Compound; Symmetry; Case; Functional; Remark; Calculated band gap [eV]; experimental value
beryllium molybdate; I-4, no. 82; -; HSE06; -; 5.5; -
Ga2AuMg6; P-6, no. 174; -; r2SCAN; -; 0.0; -
VMg2N3; C2/m, no. 12; -; r2SCAN; -; 0.3; -
ScHg2CsCl6; C2/m, no. 12; -; HSE06; -; 3.4; -
K2ZnGeSe4; I-4; -; r2SCAN+rVV10; -; 2.1; -
TeSe2; C2, no. 5; -; HSE06; -; 0.8; -
Li2PtSn; F-43m; -; PBEsol; -; 0.0; -
Ba2PtHfO6; Fm-3m; -; HSE06; -; 3.5; -
AgPtC3N3; Cc, no. 9; -; r2SCAN; -; 1.8; -
Hf5O7F6; Pmma, no. 51; -; HSE06; -; 5.9; -
CaMgF4; Cmc21; -; HSE06; -; 9.1; -
Si3Cl4F4; P1, no. 1; -; HSE06; -; 2.9; -
LiAsTe2; R-3m, no. 166; -; an optimally tuned hybrid with spin-orbit coupling; -; 1.0; -
delafossite AgScO2; R-3m; -; HSE06; -; 3.5; optical gap = 3.8 eV (powder, diffuse reflectance)
TaZrTe6; P21/m, no. 11; -; r2SCAN+rVV10; -; 0.0; -
Hg5Ca7O6Br12; Pm, no. 6; -; DD-r2SCANH with spin-orbit coupling; -; 4.8; -
Sc3ErO6; R3, no. 146; -; HSE06; 4f levels left out; 6.2; -
LaBa2N2Cl; Pc, no. 7; -; HSE06; -; 2.0; -
PdGa2Se4; I4/m; start: r²SCAN; GW (G0W0 from r2SCAN); -; 2.4; -
La3Si6N11; P4bm; -; DD-r2SCANH with spin-orbit coupling; -; 4.9; -
SrV2O6; C2/m; -; r2SCAN+rVV10; -; 3.2; -
Ga9As7S2Cl2; Pmn21, no. 31; -; HSE06; -; 1.4; -
TeCl6; R-3, no. 148; -; HSE06; -; 2.2; -
Li4HgP2; R-3m; -; an optimally tuned hybrid with spin-orbit coupling; -; 1.4; -
SrTl2F4; I4/mmm, no. 139; -; HSE06; -; 4.8; -
barium magnesium carbonate; R-3m, no. 166; -; HSE06; -; 6.0; -
RbB5C; Pmc21, no. 26; -; GW (G0W0 from r2SCAN); -; 2.3; -
cubic strontium fluoride; -; -; HSE06; -; 9.0; -
Ba4Na2O3; C222, no. 21; -; HSE06; -; 0.0; -
magnesium dimolybdate; P21/c, no. 14; -; HSE06; -; 5.1; -
lead metaniobate; C2/c, no. 15; -; r2SCAN; -; 3.2; -
Sr(BF4)(HF2); P2; -; HSE06; -; 9.8; -